Neutral Cu on the Na site (CuNa) (13-fold site) in Na$_2$Cu$_4$S$_3$ [C2/m, No. 12] (periodic cell with 36 atoms) was studied in r²SCANh (remark: doubtful), where its calculated widest gap in the density of states around E$_F$ equals 0.371 eV and its calculated E$_{LUMO}$ − E$_{HOMO}$ equals 0.371 eV.
Within HSE06@PBE, Hf substituting for Zr in ZrO2 [Pnma] (1 in 8) is found to have a calculated widest gap in the density of states around E$_F$ of 6.188 eV and a calculated E$_{LUMO}$ − E$_{HOMO}$ of 6.188 eV. Experimentally, undoped ZrO2 (phase not stated) has a band gap of 5.8 eV.
An In substitutional on Ga (InGa) (next to 3 As and 1 P) in GaAlPAs [P3m1, No. 156] (on 1 of 8 sublattice sites) was studied in HSE06@PBE, where its calculated widest gap in the density of states around E$_F$ equals 1.757 eV and its calculated E$_{LUMO}$ − E$_{HOMO}$ equals 1.757 eV.
An As substitutional on Se (AsSe) (site 3 of 3) in ordered CdS$_{0.25}$Se$_{0.75}$ [Pm, No. 6] (8.33% As-doped) was studied in GGA-PBEsol, where its calculated widest gap in the density of states around E$_F$ equals 0.457 eV and its calculated E$_{LUMO}$ − E$_{HOMO}$ equals 0.000 eV.
NaH$_2$AlCO$_5$ [Imma, No. 74] was studied in HSE06@PBE, where its calculated widest gap in the density of states around E$_F$ equals 7.411 eV and its calculated E$_{LUMO}$ − E$_{HOMO}$ equals 7.411 eV.
Within optB88-vdW, Sb substituting for Se (site 3 of 6) in WMoTeSe3 [P1] (1 in 12) is found to have a calculated widest gap in the density of states around E$_F$ of 0.803 eV and a calculated E$_{LUMO}$ − E$_{HOMO}$ of 0.000 eV.
A Sn substitutional on In (SnIn) in CuAu-type In$_{0.5}$Ga$_{0.5}$P (on 1 of 8 sublattice sites) was studied in WC, where its calculated widest gap in the density of states around E$_F$ equals 0.577 eV and its calculated E$_{LUMO}$ − E$_{HOMO}$ equals 0.000 eV. When undoped In0.5Ga0.5P (alloy, F-43m) is measured, the band gap is 1.9 eV (298 K, direct, random alloy (disordered Ga/In)).
A Sb substitutional on S (SbS) in LiScS$_2$ [R$\bar{3}$m, No. 166] (on 1 of 14 sublattice sites) was studied in PBE0 (remark: doubtful: the moment doesn't fit the electron count, so bands are partly filled on this k-mesh), where its calculated widest gap in the density of states around E$_F$ equals 0.785 eV, its calculated E$_{LUMO}$ − E$_{HOMO}$ equals 0.000 eV, its total spin magnetic moment of the cell equals 0.750 Bohr magnetons and its largest local spin magnetic moment μ$_{spin}$ equals 0.248 Bohr magnetons.
Na substituting for Li (site 4 of 5) in Li5PCl2 [P2/m] (1 in 20) was studied in HSE06@PBE, where its calculated widest gap in the density of states around E$_F$ equals 2.379 eV and its calculated E$_{LUMO}$ − E$_{HOMO}$ equals 2.379 eV.
Within r²SCAN, a Zn substitutional on Al (ZnAl) in LuGa$_2$AlO$_6$ [R3, No. 146] (on 1 of 4 sublattice sites) is found to have a calculated widest gap in the density of states around E$_F$ of 3.733 eV and a calculated E$_{LUMO}$ − E$_{HOMO}$ of 0.000 eV.
Within PBE+D3(BJ), a neutral O vacancy (VO) (site 3 of 3) in MgGeO$_3$ [C2/m, No. 12] (periodic cell with 30 atoms) is found to have a calculated widest gap in the density of states around E$_F$ of 2.323 eV and a calculated E$_{LUMO}$ − E$_{HOMO}$ of 2.323 eV. Measurements on undoped MgGeO3 (Pbca) find an optical gap of 5.68 eV (polycrystal, 295 K, diffuse reflectance).
BaNCSCl [P2$_1$/m, No. 11] was studied in HSE06@PBE, where its calculated widest gap in the density of states around E$_F$ equals 5.174 eV and its calculated E$_{LUMO}$ − E$_{HOMO}$ equals 5.174 eV.
Within LDA, a neutral Ge vacancy (VGe) in GeSe [Pnma, No. 62] (+2% biaxial strain in the (100) plane, 32-atom supercell) is found to have a calculated widest gap in the density of states around E$_F$ of 1.068 eV and a calculated E$_{LUMO}$ − E$_{HOMO}$ of 0.000 eV. Measurements on undoped GeSe (orthorhombic, Pnma) find a band gap of 1.1 eV (indirect).
ordered Sn$_{0.5}$Si$_{0.5}$C [P3m1, No. 156] was studied in PBEsol0, where its calculated widest gap in the density of states around E$_F$ equals 2.184 eV and its calculated E$_{LUMO}$ − E$_{HOMO}$ equals 2.184 eV.
Within WC, Sc$_2$AlN$_3$ [P2$_1$/m, No. 11] is found to have a calculated widest gap in the density of states around E$_F$ of 0.349 eV and a calculated E$_{LUMO}$ − E$_{HOMO}$ of 0.349 eV.
A neutral Zn vacancy in Zn2Ga3AlO8 [R-3m] (28-atom cell) was studied in GGA-PBEsol, where its calculated widest gap in the density of states around E$_F$ equals 2.714 eV and its calculated E$_{LUMO}$ − E$_{HOMO}$ equals 0.000 eV.